Calculated properties

HSE06@PBE predicts that neutral antisite germanium on the arsenic sublattice in a sheet of GeAsSe (24-atom host supercell) has an ionization energy of 5.70 eV.
DFT-PBEsol gives cubic GaN(110) (film thickness 9.7 Å) (remark: doubtful: it includes the strain energy of another functional's geometry) a surface energy of 1.96 J/m2.
DFT-PBE predicts that FeScInS4 [Imma, #74] has a density of 3.847 g/cm³, a mean distance to the nearest neighbour of 2.413 Å, a lattice constant a of 7.423 Å, a lattice constant b of 7.515 Å, a lattice constant c of 10.64 Å and a mean distance from In to its 6 nearest neighbours of 2.652 Å.
DFT-r2SCAN predicts that the (010) surface of Al3InP2Sb2 [Cm] (10.6 Å film) (remark: doubtful: it includes the strain energy of another functional's geometry) has a surface energy of 0.67 J/m2.
DFT-PBE gives Ba2TiPbO6 [P4mm, #99] a formation energy of -2.41 eV/atom.
AM05 gives a neutral vacancy on the cesium sublattice in CsO2 [I4/mmm, #139] (-2% biaxial strain in the (001) plane, 24-atom supercell) a density of states within about 0.4 eV of the Fermi level of 1.534 states/eV per atom.
DFT-PBE predicts that B2 VMn(110) (film thickness 8.0 Å) (remark: doubtful) has a density of states within about 0.2 eV of the Fermi level of 1.010 states/eV per atom.
DFT-PBEsol gives neutral antisite aluminum on the antimony sublattice in Al3As2Sb [P3m1, #156] (24-atom simulation cell, with respect to the elemental phases) (remark: doubtful) a formation energy of 1.92 eV.
DFT-PBE predicts that Fe2CoMn(110) [P4/mmm, #123] (film thickness 3.9 Å) has a density of states at the Fermi level of 1.395 states/eV per atom, a spin polarisation near the Fermi level of -32.23 % and a largest spin moment on one atom of 2.988 μB.
r2SCAN+D3(BJ)-ATM predicts that Ca3GaAl2Sb(100) [Imm2, #44] (film thickness 10.8 Å) has a density of states within about 0.2 eV of the Fermi level of 0.383 states/eV per atom.
DFT-PBEsol gives gallium substituting for silicon in ZnSiN2 [R3m, #160] (substitution level 1/7) (remark: doubtful) a net spin moment of the cell of 0.065 μB and a largest spin moment on one atom of 0.010 μB.
Experimentally, NaSnP (P63mc) has an optical gap of 0.95 eV (from a Tauc plot for an indirect gap, at an unstated temperature, by diffuse reflectance). HSE06@PBE gives NaSnP [P63mc] a computed widest gap near the Fermi level of 1.054 eV and a computed gap between filled and empty levels of 1.054 eV.
As measured, TiO2 (rutile, P42/mnm) has an electron affinity of 3.9 eV (approximate). DFT (LDA) gives the (100) surface of rutile TiO2 [P42/mnm] (6.9 Å film) an electron affinity of 6.04 eV.
PW91 predicts that ZrHf2SiO8 [Pmmm, #47] has a volume of 11.7 Å³/atom.
As measured, GaP (F-43m) has an ionisation energy of 6.05 eV. DFT-PBEsol predicts that 2H-GaP(11-20) (film thickness 3.8 Å) has an ionization energy of 5.80 eV.
Experimentally, CdCr2Se4 (Fd-3m) has a Debye temperature of 360 K (spinel, 90 K). MACE-MPA-0 (machine-learned potential) predicts that spinel CdCr2Se4 has a longitudinal speed of sound in a polycrystal of 4.189 km/s, a transverse speed of sound in a polycrystal of 2.046 km/s and an elastic Debye temperature of 240.0 K.
DFT-HSE06 gives rock-salt ScN(001) (film thickness 4.5 Å) an ionization energy of 3.91 eV.
DFT (LDA) gives calcium substituting for potassium (11-fold site) in K3As [P63/mmc, #194] (5.56% Ca substitution) a computed gap between filled and empty levels of 0.000 eV.
DFT-PBE gives a (11-20) film of GeTe (about 8 Å thick) an ionization energy of 4.78 eV.
DFT-r2SCAN predicts that the (0001) surface of Au3Mg2 [P-3m1] (5.6 Å film) (remark: doubtful: it includes the strain energy of another functional's geometry) has a surface energy of 0.74 J/m2.
BLYP gives the (10-10) surface of LuS [P63/mmc] (12.5 Å film) a work function of 3.34 eV.
WC gives a (110)-oriented slab of CaAu2Cd (about 7 Å thick, with magnesium in place of the outermost calcium) (remark: doubtful) a density of states within about 0.2 eV of the Fermi level of 0.355 states/eV per atom.
PET-OMAD-S (machine-learned potential) gives the (11-20) surface of TaNbN2 [P-6m2] (4.4 Å film) a surface energy of 2.95 J/m2.
PBE+D3(BJ) gives Se substituting for S (site 1 of 2) in TaS2 [R-3m] (1 in 16) a lattice constant a of 3.336 Å, a lattice constant c of 35.48 Å, a mean distance from the doped site to its 3 nearest neighbours of 2.595 Å and a change in volume per atom of 0.852 %.